First-principles data

Mn4GeSe2 (I4/mmm) was studied in HSE06, where its calculated least direct gap equals 1.58 eV. MgCd2TeSe2 (I-4m2) was studied in HSE06, where its calculated least direct gap equals 1.84 eV. Cs5CI4 (P-1) was studied in HSE06, where its calculated least direct gap equals 3.58 eV. Within HSE06, sodium metaborate (I-42d) is found to have a calculated least direct gap of 8.43 eV. Within HSE06, Cd3IrO6 (R-3) is found to have a calculated least direct gap of 1.66 eV. Within r2SCAN+rVV10, LiAsSe2 (Cc) is found to have a calculated least direct gap of 0.94 eV. As measured, it has a band gap of 1.11 eV (powder). Zn2MoSiN4 (P1) was studied in r2SCAN, where its calculated least direct gap equals 0.52 eV. MoSiC2 (R3m) was studied in HSE06, where its calculated least direct gap equals 1.04 eV. orthorhombic gallium ferrite was studied in HSE06, where its calculated least direct gap equals 3.86 eV, its density equals 5.54 g/cm³ and its energy above competing phases equals 9 meV/atom. Experimentally, it has a density of 5.53 g/cm³ (orthorhombic, single crystal, X-ray density, Ga(2-x)Fe(x)O3 with x near 1, X-ray diffraction). Experimentally, FeGaO3 (rhombohedral, R3c) has a band gap of 2.26 eV (film, nanostructure, UV-vis absorption). Within HSE06+D3, BaMg2SbAs (Pnma) is found to have a calculated least direct gap of 1.26 eV, a density of 4.71 g/cm³ and an energy above competing phases of 8 meV/atom. CuNi3O4 (Cmmm) was studied in HSE06, where its calculated least direct gap equals 3.10 eV, its density equals 6.81 g/cm³ and its energy above competing phases equals 38 meV/atom. Within r2SCAN, ordered K0.5Li0.5Ge (I-42d) is found to have a calculated least direct gap of 1.42 eV.